crystal, symmetry, system, measured, method, remark, result
TiNbCN, "I41md, tetragonal", -, -, PBEsol, -, bulk elastic modulus 302 GPa
Sc7CBr12, "R3, rhombohedral", "I replacing Br (IBr) (site 3 of 4), site fraction 1/24", -, PBEsol, -, density of states within about 0.4 eV of the Fermi energy 0.406 states/eV per atom
La3BiIn4O12, "Pm, monoclinic", -, -, SevenNet-0 (machine-learned potential), -, bulk elastic modulus 134 GPa
Ge11Si, R3, "neutral Ge vacancy (site 3 of 7), 48-atom cell, Si-rich", -, r²SCAN, -, defect formation enthalpy ΔHf 2.99 eV
tetragonal WO3, "P4/ncc, tetragonal", "Te replacing W (TeW), site fraction 1/8", -, LDA, doubtful: it includes the strain energy of another functional's geometry, substitutional energy 5.73 eV
SrTa4O11, "P6322, hexagonal", "Fe replacing Ta (FeTa) (site 2 of 2), site fraction 1/8", -, PBEsol+U, -, calculated highest occupied to lowest unoccupied eigenvalue gap 0.000 eV
Y3Sc3In2N8, P2/m, "neutral In vacancy (site 2 of 2), 32-atom cell, from the pure elements", -, r2SCAN+rVV10, -, defect formation enthalpy ΔHf 6.30 eV
ScInS3, -, "La replacing Sc (LaSc) in a sheet, site fraction 1/4", -, HSE06, doubtful, E_vac − E_VBM 7.06 eV
La2Nb2O5S2, I4/mmm, -, -, WC, doubtful: it includes the strain energy of another functional's geometry, enthalpy of formation -2.77 eV/atom
HfVO4, P2/c, -, -, r2SCAN+D3(BJ), -, highest spin magnetic moment among all atomic sites 0.832 μ_B
MgLaCuZn, "F-43m, cubic", "(110) surface, thickness t = 12.2 Å", -, PBEsol, -, surface energy γ 1.04 J/m²
ordered Ge0.6Si0.4, "C2/c, monoclinic", "In replacing Ge (InGe) (site 1 of 3), site fraction 1/18", -, r²SCAN, -, lattice parameter along the a axis 5.581 Å; b lattice parameter 28.13 Å; c-axis length 3.950 Å; mean distance between the dopant and its 4 nearest neighbours 2.559 Å; relative change in volume per atom 1.631 %
NaScBi2O6, R3, "Te substituting for Bi (site 1 of 2), 7.14% Te", -, r²SCAN, -, lattice parameter along the a axis 5.596 Å; c-axis length 15.54 Å; mean distance between the dopant and its 6 nearest neighbours 1.949 Å; relative change in volume per atom 0.080 %
Ta4AlC3, "P63/mmc, hexagonal", "Cu replacing Al (CuAl), 16.7% Cu doping", -, HSE06, -, density of states within about 0.4 eV of the Fermi energy 0.211 states/eV per atom
Mg3Y3CuZn2, P-62m, -, -, PET-OMat-S (machine-learned potential), -, cell volume per atom 22.3 Å^3/atom
TiNbC, "R-3m, rhombohedral", -, -, r²SCAN, -, lattice parameter along the a axis 3.113 Å; c-axis length 29.41 Å
Ce2Pd2In, "P4/mbm, tetragonal", "Cd replacing In (CdIn), site fraction 1/6", -, PBEsol, doubtful, density of states within about 0.4 eV of the Fermi energy 3.533 states/eV per atom; total spin magnetic moment of the cell 3.497 μ_B
CuAlTe2, I-42d, "Ir substituting for Cu, 1 in 8", undoped CuAlTe2 (I-42d): band gap 2.06 eV, AM05, -, calculated largest energy gap near the Fermi level 0.521 eV; calculated highest occupied to lowest unoccupied eigenvalue gap 0.000 eV
Ru7Ge2Si5, P4/mmm, "Al substituting for Si (site 2 of 3), 20% Al", -, LDA, -, density of states within about 0.4 eV of the Fermi energy 0.230 states/eV per atom
IrAgPtNiAl4, "Amm2, orthorhombic", -, -, r²SCAN, -, mass per unit volume 9.894 g/cm3; average nearest-neighbor distance ⟨dNN⟩ 2.550 Å; lattice parameter along the a axis 5.948 Å; b lattice parameter 5.953 Å; c-axis length 12.55 Å; mean Pt–neighbor distance (12 nearest neighbors) 2.731 Å
Ta2Nb4MoC7, "R-3m, rhombohedral", "Sn replacing Ta (SnTa), 16.7% Sn doping", -, r²SCAN, -, density of states within about 0.4 eV of the Fermi energy 0.352 states/eV per atom
CdHg5S2Te4, "P3m1, trigonal", "P replacing Te (PTe) (site 3 of 4), site fraction 1/12", -, LDA, doubtful: it includes the strain energy of another functional's geometry, substitutional energy 0.73 eV
Ba2Ag, -, "(100) film, about 12 Å thick, with Zn for the outermost Ag", -, HSE06, -, calculated Eg 0.00 eV
ZnAs2, "I4122, tetragonal", "neutral antisite Zn on the As sublattice (ZnAs), Zn-rich limit, 24-atom supercell", -, r²SCAN, doubtful, defect formation enthalpy ΔHf 1.75 eV
SrPd2Ga5, "Immm, orthorhombic", "Ba replacing Sr (BaSr), site fraction 1/4", -, PET-MAD-S 1.6 (machine-learned potential), -, substitutional energy -0.02 eV
HfPtSe2Te2, "P-3m1, trigonal", "Bi replacing Te (BiTe), site fraction 1/8", -, vdW-DF2, -, density of states within about 0.4 eV of the Fermi energy 0.270 states/eV per atom
antipolar orthorhombic HfO2, -, "(010) surface, thickness t = 15.0 Å", -, HSE06, -, surface energy γ 1.94 J/m²
ordered In0.25Ga0.75, "I4/mmm, tetragonal", "(100) surface, thickness t = 8.1 Å", -, PBEsol, -, E_vac − EF 4.19 eV
La2CuNiRu2Ge4, "C222, orthorhombic", -, -, PBEsol, -, bulk elastic modulus 119 GPa
Sr2Ag2In, -, "(101)-oriented slab, with a thickness of about 9 Å, orientation given in the ordered crystal's own axes", -, HSE06, -, calculated Eg 0.00 eV
BaSrSiO4, "P21/m, monoclinic", "neutral O vacancy (VO) (site 2 of 3), 56-atom supercell, elemental reference states", -, optB88-vdW, doubtful: it includes the strain energy of another functional's geometry, defect formation enthalpy ΔHf 6.17 eV
CuBi3O6, "P2/m, monoclinic", "(110) surface, thickness t = 6.3 Å", -, vdW-DF3-opt2, -, E_vac − E_VBM 5.39 eV